First-principles data

r2SCAN0 gives TiHf2O6 (P2_1/c) a high-frequency dielectric constant ε∞ of 4.48, a wavenumber of the lowest optical phonon at the Γ point of 39 cm-1 and a maximum phonon frequency ω_max at Γ (with NAC) of 873 cm-1.
r2SCAN0 predicts that Ba2O5S (C2/m) has a theoretical E_gap of 6.05 eV.
DFT (r2SCAN) predicts that Au3Pd4Mn (I4/mmm) has a formation energy from the elements of -0.26 eV/atom.
Boltzmann equation in the hybrid HSE06 predicts that hausmannite (Mn3O4) (temperature: 300) has a phonon ⟨Γ/ω⟩ at 300 K (HSE06, BTE) of 1.71 % and a coherence (tunnelling) conductivity normalised to total κL at 300 K (HSE06 + BTE) of 4.55 %.
DFT (r2SCAN) predicts that famatinite-type Cu3SbSe4 has an elastic shear modulus of 24 GPa and a modulus of elasticity of 63 GPa. When it is measured, the shear modulus is 19 GPa (298 K) and the Young's modulus is 53 GPa (298 K).
HSEsol gives Mn2SiS4 olivine a volume per atom of 19.4 Å³/atom. Experiment gives it a volume of 20.00 Å³/atom (diffraction).
hybrid DFT (HSE06) predicts that Ga2MgGeN4 (Pmn2_1) has a theoretical E_gap of 3.63 eV.
DFT (r2SCAN) predicts that Ni3Ti5 (P4/mmm) has a formation energy from the elements of -0.29 eV/atom.
the bands' velocities (r2SCAN, with PBEsol's spin-orbit correction) gives Mo7Ta (C2/m) (spin-orbit: if heavy) a r2SCAN plasma energy including any spin-orbit correction of 7.50 eV.
DFT (r2SCAN) predicts that MoLuO4 (P-1) has a density of 7.42 g/cm³, an E_compound − E_competing phases of 69 meV per atom and a cohesion energy of 6.38 eV/atom.
r2SCAN+rVV10 gives SnP3 (R-3m) an elastic shear modulus of 31 GPa and a modulus of elasticity of 77 GPa.
DFT (r2SCAN) predicts that W5Ta11 (Pm) has an elastic shear modulus of 65 GPa and a modulus of elasticity of 177 GPa.
hybrid DFT (HSE06) gives CaNb2O6 (Pbcn) a theoretical smallest valence-to-conduction band separation at the same k-point of 5.54 eV, a bandgap calculated with spin–orbit coupling (SOC) of 5.46 eV, a density of 4.71 g/cm³ and an E_compound − E_competing phases of -34 meV per atom. Measurements on it find a density of 4.7 g/cm³ (orthorhombic, single crystal, directly measured, not X-ray, direct density measurement).
DFT (r2SCAN) predicts that NiMnAs (P-62m) has an elastic shear modulus of 52 GPa and a modulus of elasticity of 136 GPa.
r2SCAN+rVV10 gives PdHf2 (I4/mmm) a volume per atom of 19.0 Å³/atom. Experimentally, it has a volume of 19.48 Å³/atom (diffraction).
Boltzmann equation in r2SCAN gives AlGaSb2 (R3m) a fractional contribution of intermode tunnelling to κph at T = 300 K from the phonon Boltzmann equation in r2SCAN of 0.12 %, a highest-to-lowest directional ratio of lattice thermal conductivity κl at 300 K obtained by solving the BTE with r2SCAN force constants of 1.09, a smallest eigenvalue of the κL tensor at 300 K (r2SCAN-BTE) of 38.74 W/m·K, an average frequency-normalised phonon linewidth at 300 K (Boltzmann transport, r2SCAN) of 0.38 % and an average lattice thermal conductivity at 300 K from the Boltzmann transport equation with r2SCAN of 41.06 W/m·K.
hybrid DFT (HSE06) predicts that AlZnPS (R3m) has a theoretical E_gap of 3.03 eV.
r2SCAN+rVV10 gives an α-Al2O3(01-12) slab (R-3c) a surface energy per unit area of 2.17 J/m^2. Measurements on Al2O3 (R-3c) find a mean surface energy of 1 J/m² (from equilibrium with liquid nickel, sessile drop).
strained cells' levels (r2SCAN, without spin-orbit coupling) gives In5P3S3 (Pmm2) a conduction-band deformation potential of 2.8 eV.
DFT (r2SCAN) predicts that a CdSb2S4(20-3) slab (C2/m) has a surface energy per unit area of 0.24 J/m^2.
DFT (r2SCAN) gives UCa3N4 (I4/mmm) an ε∞ (r2SCAN) of 6.83.
DFT (r2SCAN) gives CuTi4O2 (Cmcm) a volume per atom of 12.0 Å³/atom.
r2SCAN+rVV10 gives Y4Ni2InSi4 (C2/m) a density of 5.59 g/cm³, an E_compound − E_competing phases of -1 meV per atom, a cohesion energy of 5.33 eV/atom and a N(EF) of 0.30 per eV per atom.
DFT (r2SCAN) predicts that a Sc5Se4(110) slab (I4/m) has a vacuum work function of 3.02 eV.